Computed values

At the HSEsol level, Zr2AgAuZn4 [Amm2] shows a density of states within about 0.4 eV of the Fermi energy of 0.389 states/eV per atom.

At the DFT (r2SCAN) level, Y3CuZn2 [P4/mmm] shows a density of states within about 0.4 eV of the Fermi energy of 0.725 states/eV per atom, a polycrystalline shear modulus in the Voigt-Reuss-Hill approximation of 36.38 GPa, an aggregate Young's modulus Y (VRH) of 92.62 GPa, a C11 of 108.0 GPa, a C12 of 47.40 GPa and a C13 of 48.91 GPa.

At the HISS level, the (100) surface of Fe3Pt [I4/mmm] (9.1 Å film) (remark: doubtful: the run may have ended in a false, metastable or unconverged electronic or spin state) shows a net spin moment of 2.51 μB per atom.

According to DFT (r2SCAN), the CuSbSe(1 0 0) surface [Pmn2₁, #31] (9.6 Å thick) has a workfunction of 4.72 eV.

At the PET-OMAD-S (machine-learned potential) level, a neutral vacant Sc site (next to 2 P, 1 S and 3 Sb) in Sc₄Sb₂PS [P2/m, #10] (relative to the pure elements, supercell of 32 atoms) shows a formation energy of 3.34 eV.

According to r2SCAN+SOC, the ZnAgTi₄(1 1 0) surface [P4/mmm, #123] (6.2 Å thick) has a workfunction of 4.22 eV.

According to hybrid DFT (HSE06), the Y₂TeS(112̄0) surface [R3m, #160] (7.9 Å thick) (remark: doubtful: it includes the strain energy of another functional's geometry) has a specific surface energy of 1.00 J/m2.

At the N12 level, the (100) surface of ScGeSe [P4/nmm] (9.2 Å film) shows a calculated band gap of 0.00 eV.

At the r2SCAN+D3(BJ) level, TiCu2Al [Fm-3m] shows an atomic volume of 13.1 A^3/atom. When it is measured, the volume is 13.66 Å³/atom (diffraction).

At the DFT (PBEsol) level, SnNi₃Pt₄ [I4/mmm, #139] shows a bulk modulus B0 of 234 GPa.

At the r2SCAN+D3(BJ)-ATM level, a neutral native Nb interstitial in Nb₂Mg₂O₇ [P1̄, #2] (44-atom supercell) shows a net spin magnetic moment per cell of 1 μ_B and a highest spin magnetic moment among all atomic sites of 0.472 μ_B.

At the hybrid DFT (HSE06) level, neutral antisite Zr on the Bi sublattice in Bi₂VZr₃Hf₃ [P31m, #157] (relative to the pure elements, supercell of 27 atoms) (remark: doubtful: it includes the strain energy of another functional's geometry) shows a formation energy of 2.64 eV.

According to DFT (r2SCAN), a Fe dopant on a Mn site in A-site-ordered perovskite Mn₄Cu₃EuO₁₂ (site fraction 1/8) (remark: not the ground state; doubtful: it includes the strain energy of another functional's geometry) has a substitution energy E_sub of 1.87 eV.

At the PET-OMAD-S (machine-learned potential) level, the VNaCs₂O₄(0 1 0) surface [P2₁/m, #11] (12.3 Å thick) shows a specific surface energy of 0.31 J/m2.

According to HSE06+D3(BJ), a neutral vacant Se site (next to 2 Ir and 1 Ni) in NiIrSe₄ [C2/m, #12] (36-atom supercell) has a density of states within about 0.4 eV of the Fermi energy of 0.283 states/eV per atom.

According to hybrid DFT (HSE06), the D022 Ni₃W(1 0 0) surface (5.3 Å thick) (remark: doubtful: it includes the strain energy of another functional's geometry) has a specific surface energy of 2.99 J/m2.

At the hybrid DFT (HSE06) level, the Ti₃Se₄(0 1 0) surface [C2/m, #12] (8.7 Å thick) shows a calculated band gap of 0.00 eV. In experiments on bulk Ti3Se4 (C2/m), the band gap is 0 eV (metallic, no gap).

At the LDA+U level, Mg2ZrTiO6 [R3] shows a calculated band gap of 3.74 eV.

According to hybrid DFT (HSE06), a Nb dopant on a Cu site (site 2 of 2) in famatinite-type Cu₃AsSe₄ (site fraction 1/15) (remark: doubtful: the run may have ended in a false, metastable or unconverged electronic or spin state) has a substitution energy E_sub of 0.10 eV.

According to DFT (r2SCAN), neutral antisite Ca on the Ba sublattice in ZnCaBaS₃ [Cmcm, #63] (relative to the pure elements, supercell of 36 atoms) has a formation energy of 0.93 eV.

At the DFT (r2SCAN) level, AgAu₂RhMg₄ [R3̄m, #166] shows a formation energy from the elements of -0.49 eV per atom.

At the r2SCAN+rVV10 level, a two-dimensional crystal of GeSeTe [P3m1, #156] (layer number N = 1) (remark: doubtful: it includes the strain energy of another functional's geometry) shows a formation energy from the elements of 0.07 eV per atom.

According to PET-MAD-S 1.6 (machine-learned potential), SnPd₈Sb₂ [C2/m, #12] has a formation energy from the elements of -0.45 eV per atom.

According to HISS, SnMnCs₂Te₄ [Fddd, #70] has a highest spin magnetic moment among all atomic sites of 4.599 μ_B.

At the optB88-vdW level, a neutral vacant Mg site in RhMg₂Ca [Cmcm, #63] (32-atom supercell) shows a density of states within about 0.4 eV of the Fermi energy of 0.476 states/eV per atom.

According to DFT (r2SCAN), the Pd₈Pt₂Rh(0 0 1) surface [C2/m, #12] (17.7 Å thick) has a mean nearest-neighbour distance of 2.696 angstrom, a slab thickness d between the centres of the outermost atoms of 16.98 angstrom and a minimum interatomic distance of 2.615 angstrom.

According to r2SCAN+rVV10, PbMnTeO₆ [P312, #149] (remark: not the ground state) has a hole effective mass (harmonic mean over directions) of 0.576 mₑ and a highest spin magnetic moment among all atomic sites of 2.616 μ_B.

At the DFT (r2SCAN) level, Ta2Sn [I4/mmm] shows a lattice constant a of 3.545 angstrom and a c lattice constant of 9.052 angstrom.

According to PBEsol+DMFT, the RhCaSiN(1 0 0) surface [P4/nmm, #129] (3.9 Å thick) has a largest paramagnetic-state d-shell local moment at long times of 0.000 μ_B and a maximum short-time (τ = 0) d-shell moment of 0.969 μ_B.

According to optB88-vdW, a neutral vacant Te site (2-fold site) in Pt₃Te₈ [R3̄, #148] (33-atom supercell, Te-rich conditions) (remark: doubtful: it includes the strain energy of another functional's geometry) has a formation energy of 1.39 eV.

At the DFT (r2SCAN) level, Al₅Ir₃Co₂ [C2/m, #12] shows a crystallographic density Dx of 10.87 g/cm3, a mean nearest-neighbour distance of 2.502 angstrom, a lattice constant a of 12.47 angstrom, a b of 4.148 angstrom, a c lattice constant of 5.099 angstrom and a lattice parameter β (conventional cell) of 106.1 deg.

According to DFT (LDA), AuAsO₄ [I4̄, #82] has a hole effective mass (harmonic mean over directions) of 3.673 mₑ.